Calculated properties

Formula  Symmetry  Case  experiment  Method  Result
IrPSe  Pmn21  -  -  r2SCAN-L  calculated direct band gap 1.547 eV
wurtzite carborundum  -  +4.5% [11-20]/[1-100] shear strain  unstrained SiC (3C, F-43m): smallest direct gap = 6.0 eV (298 K)  DD-RSH-CAM  calculated direct band gap 5.194 eV
Ba2ZnSeO6  Fm-3m  -  -  MN15  calculated direct band gap 4.074 eV
InGa4P2As3  R3m  at 2 GPa  -  HSE  calculated direct band gap 1.586 eV
SrCa4O5 (strontium calcium oxide)  C2/m  (001) in-plane biaxial strain of +0.8%  -  HISS  calculated direct band gap 6.345 eV
ilmenite-type MgGeO3  R-3  -  MgGeO3 (Pbca): optical gap = 5.68 eV (polycrystal, 295 K, diffuse reflectance)  HSE  calculated direct band gap 6.056 eV
MgCl2  I-42d  -  MgCl2 (R-3m): band gap = 9.2 eV  PBEsol+D3(BJ)  calculated direct band gap 5.353 eV
CsSr2O6I  R-3  -  -  PBEsol+D3(BJ)  calculated direct band gap 2.966 eV
ZnGa2ZrN4 (zinc gallium zirconium nitride)  I-4  -  -  PBEsol0  calculated direct band gap 4.843 eV; GH 70.08 GPa; E_VRH 186.6 GPa; elastic stiffness c11 251.9 GPa; elastic stiffness c12 156.5 GPa; elastic stiffness c13 156.9 GPa
pyrite-type stannic oxide  Pa-3  -0.5% axial strain in the [111] direction  unstrained SnO2 (P42/mnm): band gap = 3.5 eV (approximate)  HSE  calculated direct band gap 2.789 eV; energy difference ΔE with respect to the unstrained lattice 0.276 meV per atom; uniaxial tensile stress (negative in compression) -1.616 GPa
Ba2AgN (barium silver nitride)  R3m  -  -  HSE  calculated direct band gap 1.106 eV
NaGaGeO4  I-4  -  -  evGW0@PBEsol  calculated direct band gap 6.428 eV